hexagonal YFe<sub>2</sub>C<sub>6</sub> (P6/mmm, hexagonal), cell parameters taken from YFe<sub>2</sub>O<sub>6</sub> by WC → computed band gap 0.00 eV
orthorhombic C<sub>2</sub>N<sub>2</sub>Se (Pbca, orthorhombic) by rVV10 → computed smallest direct gap 3.227 eV
orthorhombic Mg<sub>3</sub>MoN<sub>4</sub> (Pmn2<sub>1</sub>, orthorhombic), +1.5% equibiaxial strain in (010), other strain components zero by GGA-PBEsol (remark: doubtful) → electron effective mass 2.54 electron masses
hexagonal Mg<sub>2</sub>RuAl (P6<sub>3</sub>/mmc, hexagonal) by PET-OMAD-S (machine-learned potential) → volume 17.3 Å³ per atom
rhombohedral V<sub>2</sub>Mn<sub>3</sub>CoGe<sub>2</sub> (R3m, rhombohedral) by MACE-MPA-0 (machine-learned potential) → lowest optical phonon at the zone centre (negative if imaginary) 138.3 cm⁻¹
In3BN2P2 (P3m1), -3.6% biaxial strain in the (0001) plane, other dimensions held by TPSS → density of states within about 0.2 eV of the Fermi level 0.115 states/eV per atom
GdIn4 (P21/m) by GGA-PBEsol → density of states within about 0.2 eV of the Fermi level 0.510 states/eV per atom, spin polarisation near the Fermi level -22.35 %, shear modulus (Hill average) 22.27 GPa, Young's modulus (Hill average) 59.05 GPa, largest spin moment on one atom 7.053 μB, Poisson's ratio (Hill average) 0.326
Pu2SOF2 (I222) by r²SCAN → formation energy -3.29 eV per atom
WHfS4 (Cmm2) by rev-vdW-DF2 → density of states within about 0.2 eV of the Fermi level 0.576 states/eV per atom
tetragonal MnAu<sub>5</sub>Sb (P4/mmm, tetragonal) by GGA-PBEsol → shear modulus (Hill average) 26.27 GPa, Young's modulus (Hill average) 73.54 GPa, elastic constant C11 144.2 GPa, elastic constant C12 115.7 GPa, elastic constant C13 108.0 GPa, elastic constant C33 148.5 GPa
Cu4Cd2Ge2SeSTe6 (Cm, #8), (001) biaxial strain, ε = +1.5% by HSE → computed smallest direct gap 0.744 eV, energy relative to the unstrained cell 3.486 meV/atom, mean in-plane stress, positive in tension 1.513 GPa
trigonal MoSiO<sub>2</sub> (P3m1, trigonal) by MS-PBEl → density of states within about 0.2 eV of the Fermi level 0.304 states/eV per atom, mean Fermi velocity 5.769 10⁵ m/s
Ru3Ni3Ge2Si2 (Cm), -0.5% biaxial strain in the (010) plane by r²SCAN → lattice constant a 12.34 Å, lattice constant b 3.857 Å, lattice constant c 6.887 Å, density 8.278 g/cm³, mean distance to the nearest neighbour 2.356 Å, shortest distance from Ru to its first shell of neighbours 2.392 Å
rhombohedral CB<sub>4</sub>Cl<sub>6</sub>O (R3m, rhombohedral), at 0.5 GPa by GW (G₀W₀@HSE06) → computed smallest direct gap 7.298 eV
orthorhombic Cs<sub>3</sub>CuGe<sub>4</sub> (Pmmn, orthorhombic) by GGA-PBEsol → volume 34.1 Å³ per atom
orthorhombic V<sub>2</sub>Cu<sub>3</sub>Ni<sub>3</sub> (Pmmm, orthorhombic), uniaxial strain ∥ [010]: +2.4% by PET-OMat-S (machine-learned potential) (remark: doubtful: it relaxed to a cell whose proportions differ from the given one's by over 8%) → volume 12.1 Å³ per atom
monoclinic LaCN<sub>2</sub>Cl (P2<sub>1</sub>/m, monoclinic), (001) in-plane biaxial strain of -1.2% by GGA-PBEsol → volume 15.3 Å³ per atom; vs observed: unstrained LaCN2Cl (P21/m): volume = 15.92 Å³/atom (diffraction)
trigonal Cd<sub>2</sub>Hg<sub>2</sub>STe<sub>3</sub> (P3m1, trigonal), (0001) in-plane biaxial strain of -0.5% by r2SCAN+D4+SOC → computed band gap 0.00 eV
Li3SbS4 (I4/mmm), at 3 GPa by r²SCAN (remark: doubtful: the average over energy may be far from the value at the Fermi level itself, and can even change the other way) → density of states within about 0.2 eV of the Fermi level 0.444 states/eV per atom
orthorhombic GdScCu<sub>4</sub> (Pmna, orthorhombic) by GGA-PBEsol → volume 16.2 Å³ per atom
Mg2Hf2SnO8 (C2/m) by HSE (remark: doubtful) → hole mass (harmonic mean over directions) 2.288 m_e
trigonal Ca<sub>2</sub>PI (P3m1, trigonal) by GGA-PBEsol → static dielectric constant 9.6
rhombohedral RuCo<sub>2</sub>Ni<sub>2</sub>Si<sub>10</sub> (R3m, rhombohedral), uniaxial strain ∥ [0001]: +1.2% by GGA-PBEsol → volume 13.1 Å³ per atom
tetragonal BaLaTi<sub>2</sub>O<sub>6</sub> (P4/mmm, tetragonal) by SevenNet-l3i5 (machine-learned potential) → volume 12.8 Å³ per atom
W3ReS8 (P-6m2) by rev-vdW-DF2 → density of states within about 0.4 eV of the Fermi level 0.279 states/eV per atom
Li6TeO6 (R-3) by r²SCAN (remark: without LO-TO splitting) → highest zone-center phonon 702 cm⁻¹
triclinic C<sub>10</sub>H<sub>12</sub>Br<sub>2</sub>CuN<sub>4</sub>O<sub>2</sub> (P-1, triclinic) by GW (G₀W₀@r2SCAN) → computed band gap 3.33 eV
triclinic C<sub>18</sub>H<sub>10</sub>Cl<sub>2</sub>O<sub>2</sub>Te<sub>2</sub> (P-1, triclinic) by DFT-LDA (remark: doubtful: it includes the strain energy of another functional's geometry) → formation energy -0.07 eV per atom
trigonal AsInPbCl<sub>6</sub> (P312, trigonal) by GGA-PBEsol → hole mass (harmonic mean over directions) 0.479 m_e
orthorhombic In<sub>7</sub>Pb<sub>5</sub> (Pmm2, orthorhombic), (001) in-plane biaxial strain of +2.25% by GGA-PBEsol → volume 27.9 Å³ per atom
rhombohedral TiAg (R-3m, rhombohedral) by HSE → volume 17.2 Å³ per atom; vs observed: TiAg (P4/mmm): volume = 17.17 Å³/atom (diffraction)
trigonal SnMn<sub>2</sub>F<sub>6</sub> (P-31m, trigonal) by HSE → computed band gap 4.08 eV